Compound; Space group; observed; Functional; Remark; Result
thallium selenoiodide; No. 128; a = 9.18, c = 9.68 Å; r2SCAN+rVV10; -; "a 9.126 angstrom; cell length c 9.696 angstrom"
In2La2BaSe7; No. 55; -; r²SCAN; -; "a 12.228 angstrom; lattice parameter b 13.060 angstrom; cell length c 4.225 angstrom"
hexagonal perovskite Ta4Ba5O15; -; a = 5.79, c = 11.75 Å (Ta4Ba5O15 type); MS2; -; "a 5.783 angstrom; cell length c 11.827 angstrom"
CoPS3; C2/m; a = 5.901 Å (on the paper's own axes); HSE06+D3; D3 may have made this false; "a 5.844 angstrom; lattice parameter b 10.140 angstrom; cell length c 6.491 angstrom; β angle 107.58 deg"
Pd3P2S8; P-3m1; a = 6.836, c = 7.239 Å (trigonal, single crystal); rVV10; -; "a 6.935 angstrom; cell length c 7.345 angstrom"
titanium dibromide; No. 164; a = 3.629, c = 6.492 Å (CdI2 type); vdW-DF2; -; "a 3.946 angstrom; cell length c 6.411 angstrom"
bismite (bismuth oxide); -; a = 5.849, b = 8.164, c = 7.504 Å (alpha, monoclinic, 300 K, synchrotron powder XRD, on the paper's own axes); r2SCAN+D3; -; "a 5.858 angstrom; lattice parameter b 8.103 angstrom; cell length c 7.463 angstrom; β angle 112.80 deg"
PdIn; Pm-3m; a = 3.243 Å; r²SCAN; -; a 3.268 angstrom
NH6AsO4; I-42d; a = 7.698, c = 7.719 Å; GGA-PBE; -; "a 7.555 angstrom; cell length c 8.425 angstrom"
c-indium oxide; -; a = 10.14 Å (cubic); vdW-DF3-opt2; -; a 10.208 angstrom
clausthalite (lead selenide); -; a = 6.12 Å (cF8); AM05; -; a 6.116 angstrom
wurtzite-stannite copper zinc silicon sulfide; -; a = 7.437, b = 6.4, c = 6.139 Å (single crystal, 296 K, single-crystal X-ray diffraction, on the paper's own axes); r²SCAN; -; "a 7.311 angstrom; lattice parameter b 6.410 angstrom; cell length c 6.116 angstrom"